* La₅N₄Sb in C2/m, no. 12, -1.5% biaxial strain in the (010) plane: DFT (PBEsol) DOS near EF (about ±0.2 eV) 0.181 states/eV per atom, total energy per atom referenced to zero strain 3.278 meV per atom, mean in-plane stress σ∥ (positive = tensile) -1.477 GPa
* Al₆N₅P in P3m1, no. 156: PET-OMat-S (machine-learned potential) lowest q = 0 optical phonon frequency ν_opt (minus sign if imaginary) 90.67 cm⁻¹
* Ga4N3Sb in P3m1, at 2 GPa: LAK DOS near EF (about ±0.2 eV) 0.130 states/eV per atom
* beta-NiGa: DFT (r2SCAN) mean atomic volume 11.9 Å³/atom; vs observed: volume 12.09 Å³/atom (diffraction)
* In2Ga2AlSb5 in C2221: DFT (LDA) (remark: doubtful: it includes the strain energy of another functional's geometry) energy relative to the C2 ordering 0.437 meV per atom
* K₂PtH₄ in I4/mmm, no. 139, -2.4% uniaxial strain along [100]: PET-OMat-S (machine-learned potential) mean atomic volume 18.5 Å³/atom
* Nb2S5 in Pbam: DFT (PBEsol) (remark: doubtful) direction-averaged hole mass mh (harmonic mean) 0.645 mₑ
* Ir2Pt2GeSi in P3m1: PET-OMat-S (machine-learned potential) shear modulus (VRH average) 59.69 GPa, Young's modulus E in the Hill approximation 161.8 GPa, second-order elastic constant C11 305.6 GPa, second-order elastic constant C12 179.5 GPa, second-order elastic constant C13 161.4 GPa, second-order elastic constant C33 176.8 GPa